DFT results

## C40 VSi2 (space group P6222, no. 180), uniaxial strain ∥ [11-20]: -2.4%
r2SCAN results
minimum optical phonon frequency ω_min at the Γ point (imaginary modes negative): 157.7 cm-1

## YSc5AlN7 (space group R3m), -3% uniaxial strain along [1-100], other dimensions held
r²SCANh results
theoretical band gap Eg: 0.91 eV

## ZnSrSO5 (space group C2/c, no. 15)
HISS results
minimum optical phonon frequency ω_min at the Γ point (imaginary modes negative): -234.0 cm-1

## Al2GaAs3 (space group I-4m2, no. 119), -2.4% (110) biaxial strain
LDA results
strain energy Es: 9.787 meV/atom
mean biaxial stress (tension positive): -2.985 GPa

## HgCd5Te6 (space group P3m1, no. 156)
Stillinger-Weber (force field) results
mean atomic volume: 33.9 A^3/atom

## scheelite-type BaMoO4 (space group I41/a), -1.5% biaxial strain in the (001) plane
vdW-DF results
strain energy Es: 2.249 meV/atom
mean biaxial stress (tension positive): -1.494 GPa

## SnHgS2 (space group R-3m, no. 166)
HISS results
mean atomic volume: 22.3 A^3/atom

## Li2PtCa (space group P4/mmm, no. 123)
HSE06 results
theoretical band gap Eg: 0.00 eV

## SiSn (space group Fmmm), +1.6% biaxial strain in the (010) plane
GFN1-xTB (tight binding) results
remark: doubtful: it relaxed to a cell whose proportions differ from the given one's by over 8%
mean atomic volume: 28.2 A^3/atom

## Sr3CaS4 (space group P4/mmm, no. 123), -1.5% (100) biaxial strain
r2SCAN results
mean atomic volume: 26.0 A^3/atom

## GeC (space group R3m, no. 160)
LAK results
mean atomic volume: 12.4 A^3/atom

## TaLiSe2 (space group P-6m2, no. 187)
PBEsol results
mean atomic volume: 18.1 A^3/atom

## calcite CaCO3 (space group R-3c), at 5 GPa
SevenNet-0+D3(BJ) (machine-learned potential) results
mean atomic volume: 11.6 A^3/atom
lab value: CaCO3 (R-3c) at ambient pressure: volume = 12.25 Å³/atom (295 K, diffraction)

## MoRhCu2 (space group P4/mmm)
HISS results
remark: doubtful: it relaxed to a cell whose proportions differ from the given one's by over 8%; without LO-TO splitting
highest-frequency Γ mode without LO–TO splitting: 240 cm-1

## Au2RbK3P2 (space group Pm, no. 6)
PBEsol results
mean atomic volume: 28.1 A^3/atom

## SnSi3 (space group P3m1, no. 156)
r2SCAN results
remark: without LO-TO splitting
highest-frequency Γ mode without LO–TO splitting: 466 cm-1

## HfK2I6 (space group R-3, no. 148)
PBEsol results
hole effective mass (harmonic mean over directions): 0.556 m₀

## Ga2Ag2La (space group I4/mmm, no. 139)
r²SCAN+SOC results
heat of formation: -0.46 eV per atom

## Ga2InZnLa (space group Imm2, no. 44)
r²SCAN+SOC results
mean atomic volume: 21.5 A^3/atom

## Ga6InP7 (space group Imm2, no. 44)
r²SCAN+D3(BJ)-ATM results
heat of formation: -0.49 eV per atom

## baddeleyite TiO2, -1.5% (001) biaxial strain
PBEsol results
minimum optical phonon frequency ω_min at the Γ point (imaginary modes negative): 133.3 cm-1

## Nb2Mg3O8 (space group C2/m, no. 12)
PBEsol results
remark: doubtful
hole effective mass (harmonic mean over directions): 2.855 m₀

## NiGeO3 (space group R-3)
PBEsol results
elastic stiffness constant C44: 89.19 GPa
maximum site-projected spin moment: 1.568 μB
ν (Hill average): 0.301
longitudinal wave speed cL in a polycrystal: 7.362 km s⁻¹
transverse sound velocity vt of the polycrystalline aggregate: 3.924 km s⁻¹
θD from elastic constants: 615.0 K

## Cd2HfSnO6 (space group R3), +1.5% biaxial strain in the (0001) plane
LC-ωPBE results
theoretical band gap Eg: 8.93 eV

## AlPt2Co2 (space group C2/m, no. 12)
PBEsol results
average Co-site bond length (12 nearest neighbors): 2.628 Å

## TiNb2SiC4 (space group P3m1, no. 156), uniaxial strain ∥ [11-20]: +2.4%
SevenNet-l3i5 (machine-learned potential) results
remark: without LO-TO splitting
highest-frequency Γ mode without LO–TO splitting: 774 cm-1

## Li4SrSb2 (space group R-3m)
PBEsol results
theoretical band gap Eg: 0.57 eV

## Mg2Si (space group Fm-3m), -2.4% uniaxial strain along [001]
HSE06 results
mean atomic volume: 20.8 A^3/atom
lab value: unstrained Mg2Si (Fm-3m): volume = 21.22 Å³/atom (diffraction)

## GaTlSrP2 (space group C2/m, no. 12)
SOGGA11 results
mean atomic volume: 25.7 A^3/atom

## AgF (space group I4/mmm, no. 139), at the lattice parameters of HgF
r²SCAN+rVV10 results
minimum optical phonon frequency ω_min at the Γ point (imaginary modes negative): 31.61 cm-1

## AuPt2Hf (space group I4/mmm, no. 139), -0.5% (001) biaxial strain
PBEsol results
mean atomic volume: 16.3 A^3/atom

## Co2MgSr3O6 (space group C2, no. 5)
PBEsol+DMFT results
remark: not the ground state
largest screened d-shell local moment in the paramagnetic phase: 2.832 μB
max. d-shell μ_inst: 2.865 μB